cubic Laves phase PuCo2: theory against experiment

Volume: calculated: r²SCAN 15.18 Å³/atom | measured: 14.55 Å³/atom (diffraction)
Density: calculated: r²SCAN 13.2 g/cm³ | measured: 13.35 g/cm³ (Cu2Mg type, X-ray)